First-principles data

PBEsol+U run on CrLi2OBr5 in Cm finished: maximum spin magnetic moment on a single atom = 1.320 μ_B
GFN1-xTB (tight binding) run on rock salt titanium carbide in Fm-3m, +1.5% strain applied along the [110] axis finished: E(ε) − E(0) = 2.413 meV atom⁻¹, applied uniaxial stress (σ > 0 for tension) = 5.146 GPa
PBEsol run on B1 gallium nitride finished: volume = 9.4 A^3/atom [observed: GaN (P63mc): volume = 11.52 Å³/atom (diffraction)]
HSE06 run on Cu3Ag2Co3 in P3m1 finished: volume = 13.7 A^3/atom
r2SCAN run on GeO2 in Pna21 finished: bulk modulus K = 22 GPa [observed: GeO2 (rutile, P42/mnm): bulk modulus = 257.6 GPa (ultrasonics)]
r²SCAN+rVV10 run on LiTlZrF6 in P312 finished: volume = 16.6 A^3/atom
r2SCAN run on CrMo2VO6 in R3, external pressure of 6 GPa finished: ΔV/V0 = -2.146 %
r2SCAN run on ordered Hf0.5Zr0.5Mg5 in C2/m finished: formation energy from the elements = 0.08 eV/atom
rVV10 run on Sb2Se2Te in R-3m, -2% strain applied along the [11-20] axis finished: volume = 29.8 A^3/atom [observed: unstrained Sb2Se2Te (R3m): volume = 28.79 Å³/atom (diffraction)]
PBEsol run on Au2MgGeS2Se2 in C2 finished: directional harmonic mean hole mass ⟨1/mh*⟩⁻¹ = 0.335 mₑ, GH = 11.32 GPa, Young's modulus (Voigt–Reuss–Hill average) = 28.75 GPa, Poisson's ratio νH in the Hill approximation = 0.270, polycrystalline longitudinal sound velocity = 2.376 km s⁻¹
PBE0+SOC run on ordered Mg0.4Cd0.2Hg0.2Zn0.2S in Cm finished: theoretical band gap = 3.20 eV
BEEF-vdW run on ScAlWO6 in P-31c finished: lowest optical phonon frequency at Γ (imaginary shown as negative) = 102.9 cm-1
optB88-vdW run on TaWMo2 in Cmmm (remark: doubtful: it includes the strain energy of another functional's geometry) finished: formation energy from the elements = -0.07 eV/atom
HSE06 run on ordered Rb0.5K0.5SbS2 in C2, +0.8% (001) biaxial strain finished: volume = 32.7 A^3/atom
PBEsol run on ordered Ga0.2Al0.8As0.2Sb0.8 in R3m, +1.5% (0001) biaxial strain finished: E(ε) − E(0) = 4.296 meV atom⁻¹, mean in-plane stress σ∥ (positive = tensile) = 1.616 GPa
r2SCAN run on CaLaNb2O6 in R32 finished: formation energy from the elements = -3.03 eV/atom
HSE06 run on LuNbO4 in Cmc21 finished: theoretical band gap = 4.51 eV
r²SCAN+D3(BJ)-ATM run on CdMg7S5Se3 in P3m1 finished: average electronic part of the relative permittivity = 4.131, direction-averaged n(0) = 2.032, optical anisotropy Δn (ne − no) = -0.001
r2SCAN run on CoTi3 in Immm finished: electronic density of states near the Fermi level (within about 0.2 eV) = 1.086 states/eV per atom, average band velocity magnitude at EF = 2.546 10⁵ m/s
PBEsol run on AlIn4Ir4B in C2/m finished: lowest optical phonon frequency at Γ (imaginary shown as negative) = 76.81 cm-1
HSE06 run on Al4AsSb3 in Amm2 finished: theoretical band gap = 1.15 eV
PBEsol run on AlTa2C in R3m, cell parameters taken from V2AlC finished: basal-plane ρλ = 9.152 10⁻¹⁶ Ω m², c-axis resistivity–mean free path product = 44.16 10⁻¹⁶ Ω m²
PBEsol run on aluminum arsenide, +2% (111) biaxial strain finished: E(ε) − E(0) = 8.599 meV atom⁻¹, mean in-plane stress σ∥ (positive = tensile) = 2.966 GPa
PBEsol run on Cu2TaScCa in I-4m2 (remark: without LO-TO splitting) finished: highest phonon wavenumber at q = 0 (without LO–TO splitting) = 235 cm-1